How well do first-principles methods describe X2-Lu2SiO5?

Young's modulus
- calculated, r2SCAN+rVV10: 169 GPa
- calculated, DFT-r2SCAN: 169 GPa
- measured: 176 GPa (polycrystal, 295 K, impulse excitation)

Lattice thermal conductivity at 300 K
- calculated, Boltzmann equation in r2SCAN: 3.53 W/(m K)
- calculated, DFT-r2SCAN: 3.5 W/(m K)
- calculated, Boltzmann equation in the hybrid HSE06: 3.46 W/(m K)
- measured: 5.3 W/(m K) (thermal conductivity, monoclinic C, single crystal)